DFT results

When CuIn<sub>3</sub>Sb<sub>2</sub>Te<sub>2</sub> (No. 115) (-3% [100] uniaxial strain) is calculated with HISS, the calculated lowest direct band-gap energy E<sub>dir</sub> is 0.817 eV, the E<sub>strain</sub> is 6.394 meV/atom and the uniaxial stress σ (positive in tension) is -2.130 GPa.

We ran evGW0@r²SCAN on scheelite-type barium tungstate (No. 88) ((001)-plane biaxial strain: -1%) and found that its calculated lowest direct band-gap energy E<sub>dir</sub> is 7.463 eV.

We ran r²SCAN+D3(BJ)+SOC on Ag<sub>3</sub>TiF<sub>7</sub> (No. 8) and found that its calculated lowest direct band-gap energy E<sub>dir</sub> is 2.140 eV.

We ran SCAN+rVV10 on scandium(III) telluride (No. 11) and found that its calculated lowest direct band-gap energy E<sub>dir</sub> is 0.572 eV.

We ran HISS on γ-tellurium dioxide (No. 19) (strained +3% in shear between [010] and [001]) and found that its calculated lowest direct band-gap energy E<sub>dir</sub> is 5.093 eV. As measured, unstrained TeO2 (alpha-TeO2 (paratellurite), P41212) has a smallest direct gap of 3.79 eV (powder, diffuse reflectance spectroscopy).

When magnesium germanium nitride (No. 160) (-0.5% [0001] uniaxial strain) is calculated with hybrid DFT (HSE06), the calculated lowest direct band-gap energy E<sub>dir</sub> is 1.522 eV, the E<sub>strain</sub> is 0.318 meV/atom and the uniaxial stress σ (positive in tension) is -1.541 GPa. When MgGeN2 (Pna21) is measured, the band gap is 4.28 eV (film, optical transmittance).

We ran hybrid DFT (HSE06) on BeZnTe<sub>2</sub> (No. 115) (+1.5% uniaxial deformation along [001], cell otherwise fixed) and found that its calculated lowest direct band-gap energy E<sub>dir</sub> is 2.897 eV.

We ran HSE12s on H6O2ICl (R3m) (-2% biaxial strain in the (0001) plane) and found that its calculated lowest direct band-gap energy E<sub>dir</sub> is 5.606 eV.

We ran hybrid DFT (HSE06) on AgZn3InO5 (P1) and found that its calculated lowest direct band-gap energy E<sub>dir</sub> is 1.428 eV.

We ran hybrid DFT (HSE06) on AgScPbO<sub>4</sub> (No. 82) and found that its calculated lowest direct band-gap energy E<sub>dir</sub> is 2.374 eV and its harmonic average of the effective mass of holes over crystal directions is 3.249 m_e.

We ran rSCAN on LuCuS2 (P3m1) and found that its calculated lowest direct band-gap energy E<sub>dir</sub> is 2.270 eV.

We ran hybrid DFT (HSE06) on KBa2BiO (P4/mmm) (on the lattice of KBa2SbO) and found that its calculated lowest direct band-gap energy E<sub>dir</sub> is 0.721 eV.